Simulation summary

Calculations on rhombohedral GaAlSb2 [R3m] (at 4 GPa) with r²SCAN yield a computed minimum direct band gap of 0.927 eV.
With PBE0-1/3, we obtain for orthorhombic ScBr2I [Cmcm] a computed minimum direct band gap of 3.865 eV.
Calculations on rhombohedral K2CaPbBr6 [R3] with r²SCAN yield a computed minimum direct band gap of 4.376 eV.
With r2SCAN0, we obtain for tetragonal Mg2ZnN2 [I4/mmm] (-1.2% biaxial strain in the (100) plane) a computed minimum direct band gap of 2.280 eV.
With DD-r2SCANH, we obtain for cesium bismuth bromide perovskite (+1.5% biaxial strain in the (0001) plane) a computed minimum direct band gap of 4.370 eV. As measured, unstrained Cs3Bi2Br9 (P-3m1) has an optical gap of 2.84 eV (spectroscopic ellipsometry).
Calculations on monoclinic fluorosulfuryl azide [Cc] (at 0.5 GPa) with r2SCAN+D3(BJ) yield a computed minimum direct band gap of 4.960 eV.
Calculations on trigonal InGa3Te2S2 [P3m1] (at 3 GPa) with r2SCAN+D3(BJ) yield a computed minimum direct band gap of 0.330 eV.
Calculations on TiSnPtSe6 [P312] with r2SCAN0 yield a computed minimum direct band gap of 2.039 eV.